Calculated properties

Within r²SCAN+D3(BJ), C₁₂H₄F₄Cl₂Se₂ [P1̄, #2] is found to have a volume of 13.3 Å³/atom.

Within DFT (PBEsol), tetrataenite (NiFe) is found to have a volume of 10.7 Å³/atom. Experimentally, it has a volume of 11.49 Å³/atom (diffraction).

Within DFT (PBEsol), YCu [Pm3̄m, #221] is found to have a volume of 20.1 Å³/atom.

beta-triuranium octoxide was studied in DFT (PBEsol), where its volume equals 15.0 Å³/atom. Experiment gives it a volume of 15.27 Å³/atom (diffraction).